Computed values

compound  symmetry  case  method  result  measured
Al$_{2}$Ga$_{3}$ZnAs$_{6}$  P$\bar{4}$m2  -  DFT-r2SCAN  V/N 22.7 A^3/atom  -
PtGe$_{2}$O$_{6}$  P$\bar{3}$1m  temperature: 300  Boltzmann equation in r2SCAN  r²SCAN-calculated mean κ$_{ph}$ at 300 K 49.7 W/(m K); lowest principal lattice thermal conductivity at 300 K from the phonon Boltzmann equation with r2SCAN force constants 48.84 W/(m K); ratio of κ$_{L}$ in the most conductive direction to that in the least conductive at 300 K (Boltzmann transport, r²SCAN) 1.05; average phonon linewidth-to-frequency ratio at 300 K from the Boltzmann transport equation with r2SCAN 0.63 %; proportion of κ$_{L}$ due to wave-like phonon tunnelling at 300 K (Boltzmann equation, r2SCAN) 0.74 %  -
NbFeCd$_{2}$O$_{6}$  R3  -  r2SCAN+U, at 0 K, by one route  spontaneous polarization 48.0 μC/cm²  -
HgZr$_{7}$  Fm$\bar{3}$m  -  DFT-r2SCAN  formation energy 0.02 eV/atom  -
BaSbO$_{3}$  Fm$\bar{3}$m  -  DFT-HSE06  calculated band-gap energy 1.45 eV  smallest direct gap = 2.54 eV (breathing-distorted cubic perovskite, powder, 300 K, diffuse reflectance spectroscopy)
Sc2Zr3N4  P-3m1  -  DFT-r2SCAN  formation energy -1.85 eV/atom  -
Sc$_{3}$P$_{2}$Te  P6$_{3}$/mmc  -  r2SCAN+rVV10  shear modulus 65 GPa; Young modulus 157 GPa  -
Co$_{2}$BeO$_{4}$  Imma  -  DFT-HSE06  lattice thermal conductivity (LTC) along the highest-LTC direction, HSE06-BTE, 300 K 43.24 W/(m K)  -
Ti$_{9}$CrLi$_{2}$N$_{12}$  Cmmm  -  DFT-r2SCAN  magnetic moment per atom 0.00 μB per atom  -
HfSe$_{2}$S  P2$_{1}$/m  carriers: both  HSE06 with spin-orbit coupling where it matters, averaged at 300 K  average hole effective mass (HSE06) 1.47 m_e  -
TiW7PdBi  P4/nmm  -  a learned potential, on a structure that the potential relaxed and DFT didn't  V$_{MLIP}$ (MLIP-relaxed geometry, not DFT-relaxed) 16.97 A^3/atom; MLFF formation energy E$_{form}$ of the MLFF-optimised structure without DFT re-optimisation -0.120 eV/atom; MLIP energy above competing phases (MLIP-relaxed structure, no DFT relaxation) 8 meV/atom  -
triclinic CuWO4  P-1  -  r2SCAN+U  V/N 11.1 A^3/atom  volume = 11.02 Å³/atom (diffraction)